r²SCAN gives BaSrAg4 (Immm) a Drude plasma frequency of 4.20 eV, an RMS Fermi velocity of 7.45 ×10⁵ m/s, a bulk resistivity × electron mean free path of 21.4 ×10⁻¹⁶ Ω m², an ω_p,min of 3.48 eV, a Drude plasma energy (maximum over directions) of 4.62 eV and a ρ_0λ along the best axis of 18.3 ×10⁻¹⁶ Ω m².

r2SCAN + spin-orbit coupling predicts that MnCu3 (Pmmn) has a spin magnetization of 0.98 T.

r²SCAN gives LaTi4N6 (Cmcm) an electric field gradient V_zz at La of -12.5 ×10²¹ V/m², an electric field gradient asymmetry η at the lanthanum nucleus of 0.75, a modulus of the lanthanum nuclear quadrupole coupling e²Qq/h of 62.3 MHz and a highest-frequency La NQR line of 12.5 MHz.

r²SCAN gives SrMnCuAs2 (I-4m2) a colour parameter L* of 63, an a* of -1, a colour coordinate b* of -5 and a colour coordinate C* (CIELAB) of 5.

r2SCAN+rVV10 gives Cs2Rb2OI2 (I4/mmm) an electron DOS effective mass of 0.36 m₀, an effective density of states in the conduction band at 300 K of 5.4e+18 per cm³, a gap to the next-higher conduction band of 0.43 eV, an effective mass (holes) of 1.7 m₀, a m_h* (DOS) of 6.2 m₀ and an effective density of states at the valence band edge at 300 K of 3.8e+20 per cm³.

r²SCAN predicts that CaMn2Ge2 (I4/mmm) has a C11 of 142 GPa, a C12 of 11.1 GPa, a C13 of 38.3 GPa, a C33 of 147 GPa, a C44 of 46.8 GPa and a C66 of 36.4 GPa.

r2SCAN+U shifted to the HSE06 gap predicts that Bi2ZnCoO6 (R3) has an index of refraction at 589 nm for light polarized perpendicular to the c-axis of 2.68 and a real part of the refractive index for E ∥ c at 589 nm of 2.49.

r²SCAN predicts that MgAg6In (Amm2) has an E_form of -0.1 eV per atom.

r²SCAN gives Sc4PdSnO (Cmcm) a theoretical electronic band gap E_g with SOC included of 0.00 eV.

r²SCAN predicts that TbCoSi (Pnma) has a worst-axis ρ_0λ of 27.7 ×10⁻¹⁶ Ω m².

r²SCAN predicts that Ta5SnB2 (I4/mcm) has a worst-axis ρ_0λ of 21.6 ×10⁻¹⁶ Ω m².

r2SCAN+U predicts that BiTiWO6 (C2) has a Curie temperature T_C of 12 K, a mean-field transition temperature T_MF of 15 K, a Weiss constant θ of 15 K, a magnon energy bandwidth of 13 meV, a spin stiffness D of 42 meV Å² and an exchange stiffness constant of 0.14 pJ/m.

r2SCAN+U gives BaDyFe2O5 (Pmma) an electron effective mass m* of 1.20 m₀.

Measurements on HfSe3 (P21/m) find a hole mass of 0.27 m_e (along b, nano-ARPES). r2SCAN+rVV10 predicts that HfSe3 (Cmcm) has a m*_e (∥ layers) of 0.25 m₀, an electron DOS effective mass of 1.2 m₀, an effective density of states in the conduction band at 300 K of 3.5e+19 per cm³, a gap to the next-higher conduction band of 0.24 eV, an effective mass (holes) of 0.62 m₀ and a hole eff. mass (in-plane) of 0.47 m₀.

r²SCAN gives SrLa2Y (R3m) a net magnetic moment μ of 0.1 μ_B/atom.

HSE06 gives Ca3BiN (P63/mmc) a theoretical band gap E_g of 0.9 eV.

r²SCAN gives SrMg2Au2 (I4/mmm) a colour parameter L* of 89, an a* of -3, a colour coordinate b* of 2 and a colour coordinate C* (CIELAB) of 4.

r2SCAN+rVV10 predicts that Cs2YCuBr6 (Fm-3m) has a centroid of the occupied Br 4p PDOS (E_VBM = 0) of -3.12 eV.

r2SCAN shifted to the HSE06 gap gives ErPaMoO6 (P42nm) (remark: 4f levels left out) a theoretical energy difference ΔE (absorption onset minus band gap) of 0.04 eV, a direct absorption onset at α = 10 μm⁻¹ of 1.98 eV, a direct absorption coefficient at 589 nm of 12 per μm and a η_max of an ideal 0.5 μm thick solar cell (direct transitions only) of 18.9 %.

r²SCAN gives NbFeNiRu (Pmmm) a bulk modulus of 218 GPa.

r²SCAN gives Pd4Pt2Bi (C2/m) a theoretical electronic band gap E_g with SOC included of 0.00 eV.

r2SCAN+rVV10 gives AlI2Cl (Cm) a volume per atom of 37 Å^3/atom.

r2SCAN+U gives BaMnF4 (I4/mcm) a net magnetic moment μ of 0.0 μ_B/atom.

r²SCAN gives BaRh3Cu2 (P6/mmm) a spectral width of the hyperbolic regime of 0.00 eV and an average imaginary part of the interband relative permittivity (800–2500 nm) of 50.